Simulation summary

We ran HSE on CoCrH6 in R-3 and found that its calculated bandgap energy is 1.34 eV.
We ran r²SCAN on KNi$_{2}$S$_{2}$ in I4/mmm, No. 139 and found that its atomic volume is 17.8 Å³ per atom. When it is measured, the volume is 18.44 Å³/atom (diffraction).
When ZrPd$_{5}$Ga in P4/mmm, No. 123 (+1% [001] uniaxial strain) is calculated with HISS, the atomic volume is 16.0 Å³ per atom.
We ran r²SCAN on IrAl2 in Fm-3m and found that its elastic stiffness coefficient c$_{44}$ is 49.39 GPa, its Voigt-Reuss-Hill Poisson ratio ν$_{VRH}$ is 0.364, its longitudinal wave velocity of the polycrystalline aggregate is 5.125 km s⁻¹, its transverse wave speed c$_{T}$ in a polycrystalline solid is 2.366 km s⁻¹ and its elastic Debye temperature θ$_{D}$ is 310.6 K.